Simulation summary

DFT (PBEsol) run on GaAs, (110) film, about 10 Å thick finished: theoretical energy gap = 0.70 eV
PW91 run on anatase TiO2 in I41/amd finished: theoretical energy gap = 2.06 eV; vs measured: band gap = 3.2 eV (anatase, bulk value)
HSE06 hybrid DFT run on Sc₂GaAlN₄ in No. 8 finished: theoretical energy gap = 2.20 eV
DFT (PBE) run on Hg₂MgSeTe₂ in No. 119, (100) facet, 9.2 Å film finished: theoretical energy gap = 0.92 eV
DFT-LDA run on Ga₄P₂AsSb in No. 8, (010) facet, 10.0 Å film finished: theoretical energy gap = 0.66 eV
r2SCAN meta-GGA run on skutterudite RhSb₃, (110) facet, 3.3 Å film finished: theoretical energy gap = 0.00 eV
r2SCAN meta-GGA run on CsKY₂Cd₂N₄ in No. 121 finished: theoretical energy gap = 0.47 eV
DFT (PBE) run on LiNa₂AgO₂ in No. 15 finished: theoretical energy gap = 1.66 eV
HSE06 hybrid DFT run on rutile SnO2 in P42/mnm, (001) surface, 9.7 Å film finished: theoretical energy gap = 1.99 eV; vs measured: bulk SnO2 (P42/mnm): band gap = 3.5 eV (approximate)
PBE+D3(BJ) run on Nb₂Mo₂S₃Se₂Te₃ in No. 6 finished: theoretical energy gap = 0.00 eV
DFT-LDA run on CdSnO₃, thin (0001)-oriented layer, about 15 Å thick (on the ordered crystal's own axes), with Sr for the outermost Cd finished: theoretical energy gap = 1.71 eV
DFT (PBEsol) run on YNbO₄ in No. 13 finished: theoretical energy gap = 3.38 eV; vs measured: YNbO4 (C2/c): band gap = 4.1 eV
PBE0@PBE run on theta-Al₂O₃, (110) facet, 5.7 Å film finished: theoretical energy gap = 6.39 eV; vs measured: bulk Al2O3 (θ, C2/m): band gap = 7.4 eV
r2SCAN+D3(BJ) run on PbCdTe₂ in No. 160, two-dimensional structure, 2 layers finished: theoretical energy gap = 1.03 eV
DFT-LDA run on α-Bi₂Te₃, two-dimensional structure, 2 layers finished: theoretical energy gap = 0.62 eV; vs measured: Bi2Te3 (rhombohedral tetradymite, R-3m): band gap = 0.14 eV (film, 10 layers, 300 K, ARPES)
HSEsol run on TaVO₅ in No. 31, (100) facet, 7.5 Å film finished: theoretical energy gap = 3.42 eV
HSE06@PBE run on HfGe3O8 in P2/m finished: theoretical energy gap = 3.37 eV
r2SCAN+D3(BJ) run on Ba2S3 in I41md finished: theoretical energy gap = 1.88 eV
r2SCAN meta-GGA run on Mg3B2O6 in Pnnm finished: theoretical energy gap = 6.20 eV
PBEsol+D3 run on InAl₂BP₄ in No. 156, (112̄0) facet, 7.5 Å film finished: theoretical energy gap = 1.31 eV
rSCAN run on 4H-SnS2 in P63mc, sheet, 1 layer finished: theoretical energy gap = 1.96 eV; vs measured: bulk SnS2 (4-layer polytype, P63mc): band gap = 2.22 eV (optical absorption)
DFT (PBEsol) run on CoNiCu₂Al₆ in No. 156, (112̄0) facet, 6.1 Å film finished: theoretical energy gap = 0.00 eV
HSE06@PBE run on ferroelectric LiNbO₃ finished: theoretical energy gap = 5.45 eV; vs measured: band gap = 4.0 eV (trigonal)
HSE06+D3(BJ) run on InGa₂As₂Sb in No. 156, (112̄0) facet, 4.3 Å film finished: theoretical energy gap = 2.07 eV